DFT results

- In2GaBP4 [Aem2]: HSE06 volume 20 Å³/atom
- arsenic monoselenide (AsSe) [Cmc2_1], at 4.5 GPa: r²SCAN+D3(BJ) volume 21 Å³/atom [experiment: AsSe (P21/c) at ambient pressure: volume 26.63 Å³/atom (diffraction)]
- Cs3Rb3Bi2 [P3m1], +0.8% biaxial strain in the (0001) plane: HSE06 volume 56 Å³/atom
- CoNi2Pd2 [I4/mmm]: MACE-MPA-0 (machine-learned potential) volume 13 Å³/atom
- Pt5Cu2Al7 [Cmmm]: PET-OMat-S (machine-learned potential) volume 14 Å³/atom
- Mn2PtPdNi2 [P4/mmm], at 4 GPa: LDA volume 12 Å³/atom
- hafnium sesquioxide (Hf2O3) [C2/m]: PBEsol volume 13 Å³/atom
- Ga5Al3TeSe7 [P3m1]: rev-vdW-DF2 volume 26 Å³/atom
- LiNCO [R-3]: r²SCAN volume 13 Å³/atom
- Ta2OsIr2NiZn2 [C222], at 5 GPa: PBEsol volume 14 Å³/atom
- AgGaP2Se6 [P-31c], +1% biaxial strain in the (0001) plane: rev-vdW-DF2 volume 24 Å³/atom [experiment: unstrained AgGaP2Se6 (P-31c): volume 23.44 Å³/atom (diffraction)]
- LaFeSi3 [I4mm], -3% uniaxial strain along [110]: MS-PBEl volume 17 Å³/atom
- Lu6TeO12 [R-3]: HSE06 volume 13 Å³/atom
- MnFe4Pd2Ni [P4/mmm]: PBEsol volume 12 Å³/atom
- Nb2Ga [I4/mmm]: PBEsol volume 17 Å³/atom
- δ-Pd2Al3, -1% uniaxial strain along [1-100]: r²SCAN volume 16 Å³/atom